DFT results

When EuGe2-type CaSi2 in P-3m1 is calculated with PBE+D4, the DOS within ~0.2 eV of EF is 0.189 states/eV per atom and the average vF is 6.709 10⁵ m/s.
When a sheet of HfSSe in P3m1 (2 layers) is calculated with HSE (remark: doubtful), the electron affinity (EA) is 4.80 eV.
When orthorhombic NbPSe (1 0 0) in Immm (6.9 Å film) is calculated with GGA-PBEsol, the surface energy is 1.44 J/m2.
When a neutral vacancy on the Zr sublattice (4-fold site) in orthorhombic ZrTi2O in Cmmm (32-atom cell) is calculated with GGA-PBE, the average outward displacement of the defect's nearest neighbors is 0.075 Å and the greatest distance moved by any host atom is 0.085 Å.
When MgZn2O3 in Cmc21 is calculated with HSE06@PBE, the theoretical widest band gap in the vicinity of the Fermi level is 3.280 eV and the theoretical E_gap (HOMO-LUMO) is 3.280 eV. In the lab, MgZn2O3 (alloy, P63mc) shows a band gap of 3.99 eV (film, optical transmission).
When the (0001) surface of Ce2O3 in P-3m1 (17.8 Å film) is calculated with GGA-PBEsol, the E_vac − EF is 2.61 eV. When Ce2O3 (phase not stated) is measured, the work function is 3.21 eV (1700 K, effective work function, thermionic emission).
We ran GGA-PBE on a (100) film of LaGaAl (about 13 Å thick (on the ordered crystal's own axes), with Zn for the outermost Al) and found that its DOS within ~0.2 eV of EF is 0.935 states/eV per atom.
We ran GGA-PBE on orthorhombic Pd2Pt4Ge3 (0 1 0) in Amm2 (17.3 Å film) (remark: doubtful: the k-mesh, or the interpolation on it, may be too coarse) and found that its DOS within ~0.2 eV of EF is 0.279 states/eV per atom.
When a substitutional Te impurity at the Sb site in cubic ordered GaSb0.75P0.25 in P-43m (16.7% Te) is calculated with DFT-LDA (remark: doubtful), the DOS within ~0.4 eV of EF is 0.198 states/eV per atom.
We ran PW91 on wurtzite-derived magnesium germanium nitride and found that its theoretical smallest direct gap is 2.830 eV. In experiments on MgGeN2 (Pna21), the band gap is 4.28 eV (film, optical transmittance).
When monoclinic ordered Sn0.5Si0.5O2 in P2 is calculated with HSE06@PBE, the theoretical widest band gap in the vicinity of the Fermi level is 4.346 eV and the theoretical E_gap (HOMO-LUMO) is 4.346 eV.
We ran DFT-LDA on a free-standing 2D crystal of ordered TiSTe0.25Se0.75 (remark: doubtful) and found that its electron affinity (EA) is 5.74 eV.